First-principles data

| formula | symmetry | system | measured | theory | remark | result |
|---|---|---|---|---|---|---|
| La$_{2}$MnFe$_{3}$As$_{4}$ | P-4m2 | - | - | SevenNet-0 (machine-learned potential) | not the ground state | volume per atom 17.5 Å³/atom |
| monoclinic hafnia | - | - | smallest direct gap 5.61 eV (monoclinic, powder, 300 K, diffuse reflectance) | HSE06@PBE | - | computed lowest direct bandgap 5.970 eV |
| LaNi$_{2}$Ge$_{2}$ | I4/mmm | - | - | MACE-MPA-0 (machine-learned potential) | - | volume per atom 17.5 Å³/atom |
| Y$_{2}$Co$_{5}$P$_{2}$ | P4/mmm | +1.5% (001) biaxial strain | - | PBEsol | - | computed bandgap 0.00 eV |
| Sr$_{2}$MnReO$_{6}$ | Fm-3m | at a pressure of 4 GPa | Sr2MnReO6 (double perovskite, P21/c) at ambient pressure: saturation moment per atom 0.28 μB (4.2 K, at 5 T) | r2SCAN | doubtful | net magnetization 0.20 μ_B/atom |
| BaPdSn$_{2}$ | Cmcm | - | - | HSE06 | - | volume per atom 27.9 Å³/atom |
| Ti$_{4}$VSn$_{3}$ | I4/mmm | - | - | r2SCAN | - | volume per atom 18.2 Å³/atom |
| CuGa$_{2}$Te$_{4}$ | I-42m | I-42m starting geometry | - | HSE06 | - | E$_{form}$ -0.32 eV per atom |
| SrCa5Se6 | C2/m | - | - | PET-OMat-S (machine-learned potential) | - | bulk modulus B$_{0}$ 48 GPa |
| trititanium aluminide (Ti$_{3}$Al) | Pm-3n | - | Ti3Al (P63/mmc): volume 16.72 Å³/atom (300 K, diffraction) | LDA | - | volume per atom 15.6 Å³/atom |
| tetragonal calcium titanate perovskite | - | -4.5% (001) biaxial strain | - | r2SCAN | - | (001) out-of-plane strain 3.215 % |
| Al$_{4}$As$_{3}$Sb | R3m | uniaxially strained by -2% along [0001] | - | LAK | - | volume per atom 24.9 Å³/atom |